First-principles data

When NaMo3Tc3Te3Se5 [R3] is calculated with HSE06 hybrid DFT, the calculated direct band gap is 1.61 eV.
When BeS [P6_3mc, No. 186] is calculated with HSE06 hybrid DFT, the calculated direct band gap is 5.74 eV.
When Cu2Ti3Nb2O12 [C2, No. 5] is calculated with HSE06 hybrid DFT, the calculated direct band gap is 2.20 eV, the bandgap calculated with spin–orbit coupling (SOC) is 1.99 eV, the mass density is 4.53 g/cc and the formation energy with respect to competing phases is 23 meV/atom.
We ran HSE06 hybrid DFT on wurtzite MgS [P63mc] and found that its calculated direct band gap is 4.56 eV.
We ran HSE06 hybrid DFT on ZnBe4Te4S [R3m, No. 160] and found that its calculated direct band gap is 2.42 eV, its bandgap calculated with spin–orbit coupling (SOC) is 2.11 eV, its mass density is 4.89 g/cc and its formation energy with respect to competing phases is 59 meV/atom.
When FeZrTe [F-43m] is calculated with HSE06 hybrid DFT, the calculated direct band gap is 2.56 eV.
When LaYBeSiO6 [P4/nmm, No. 129] is calculated with HSE06 hybrid DFT, the calculated direct band gap is 4.35 eV, the mass density is 6.20 g/cc and the formation energy with respect to competing phases is 247 meV/atom.
We ran HSE06 hybrid DFT on Sr2BiBr [R-3m, No. 166] and found that its calculated direct band gap is 1.14 eV.
When Li2ZnI4 [Fd-3m, No. 227] is calculated with r²SCAN+rVV10, the calculated direct band gap is 2.62 eV.
In experiments on CaSnN2 (R-3m), the band gap is 2.3 eV (UV-vis diffuse reflectance). We ran HSE06 hybrid DFT on CaSnN2 [Pca21] and found that its calculated direct band gap is 2.14 eV.
When TlGaAl2As4 [I-42m, No. 121] is calculated with HSE06 hybrid DFT, the calculated direct band gap is 1.25 eV.
Measurements on CaTa2O6 (phase not stated) find a band gap of 4.0 eV. When CaTa2O6 [Pbcn, No. 60] is calculated with HSE06 hybrid DFT, the calculated direct band gap is 6.08 eV and the bandgap calculated with spin–orbit coupling (SOC) is 5.98 eV.
We ran HSE06 hybrid DFT on PtGa2O5 [C2/m, No. 12] and found that its calculated direct band gap is 3.71 eV, its mass density is 7.05 g/cc and its formation energy with respect to competing phases is 3 meV/atom.
We ran r²SCAN+rVV10 on Li4Ti4Ni5Ge5 [I-4, No. 82] and found that its calculated direct band gap is 0.80 eV.
When Lu2UO6 [C2/c, No. 15] is calculated with HSE06 hybrid DFT, the calculated direct band gap is 2.58 eV.
When SrO3 [Aea2, No. 41] is calculated with HSE06 hybrid DFT, the calculated direct band gap is 4.48 eV.
When CaW6O12 [R-3, No. 148] is calculated with HSE06 hybrid DFT, the calculated direct band gap is 2.23 eV.
When Sr3Nb4O8Te [P2_1/m, No. 11] is calculated with DFT (PBEsol), the calculated direct band gap is 1.06 eV.
We ran HSE06 hybrid DFT on Ca2H2Te [I4/mmm, No. 139] and found that its calculated direct band gap is 2.56 eV.
When Zn2AlTaN4 [I-42m] is calculated with HSE06 hybrid DFT, the calculated direct band gap is 4.11 eV, the mass density is 6.84 g/cc and the formation energy with respect to competing phases is 26 meV/atom.
We ran HSE06 hybrid DFT on YIrH6 [F-43m, No. 216] and found that its calculated direct band gap is 4.81 eV.
Measurements on SiC (P63mc) find a density of 3.22 g/cm³ (6H, ceramic, commercial pressure-densified, proprietary additives). Measurements on SiC (cubic, F-43m) find a smallest direct gap of 6.0 eV (300 K). When 6H-SiC [P6_3mc, No. 186] is calculated with HSE06 hybrid DFT, the calculated direct band gap is 4.13 eV, the mass density is 3.24 g/cc and the formation energy with respect to competing phases is -276 meV/atom.
When KAl2GeAs [P2/m, No. 10] is calculated with HSE06 hybrid DFT, the calculated direct band gap is 0.90 eV.
When BN (hexagonal (layered), P63/mmc) is measured, the smallest direct gap is 6.42 eV (film, 300 K, photocurrent excitation spectroscopy). We ran HSE06 hybrid DFT on BN [Amm2, No. 38] and found that its calculated direct band gap is 2.69 eV.
Experimentally, In2Se3 (phase not stated) has a smallest direct gap of 1.42 eV (direct). Experimentally, In2Se3 (α) has a band gap of 1.2 eV. We ran HSE06 hybrid DFT on In2Se3 [Cmc2_1, No. 36] and found that its calculated direct band gap is 1.34 eV and its bandgap calculated with spin–orbit coupling (SOC) is 0.90 eV.
When AsTeI [R3m] is calculated with HSE06+D3, the calculated direct band gap is 1.49 eV, the bandgap calculated with spin–orbit coupling (SOC) is 0.98 eV, the mass density is 6.10 g/cc and the formation energy with respect to competing phases is 13 meV/atom.
As measured, SrZn2N2 (P-3m1) has a band gap of 1.6 eV (powder). When SrZn2N2 [P-3m1, No. 164] is calculated with r²SCANh, the calculated direct band gap is 1.60 eV, the mass density is 6.13 g/cc and the formation energy with respect to competing phases is -15 meV/atom.
We ran HSE06 hybrid DFT on MgBe2AlN3 [R3m, No. 160] and found that its calculated direct band gap is 6.53 eV, its mass density is 3.38 g/cc and its formation energy with respect to competing phases is 81 meV/atom.
Experiment gives GaSe (R3m) a band gap of 2.01 eV (295 K, photoluminescence peak) and a band gap of 2.1 eV (Photoluminescence). When 3R-GaSe is calculated with HSE06 hybrid DFT, the calculated direct band gap is 1.84 eV and the bandgap calculated with spin–orbit coupling (SOC) is 1.82 eV.
We ran HSE06 hybrid DFT on ordered Mg0.75Hg0.25Te [P-4m2, No. 115] and found that its calculated direct band gap is 2.08 eV.
When CuPt-ordered InAs0.5P0.5 is calculated with HSE06 hybrid DFT, the calculated direct band gap is 0.77 eV, the mass density is 5.15 g/cc and the formation energy with respect to competing phases is 8 meV/atom.
When TlAl2As3 [Cmc2_1, No. 36] is calculated with HSE06 hybrid DFT, the calculated direct band gap is 1.46 eV.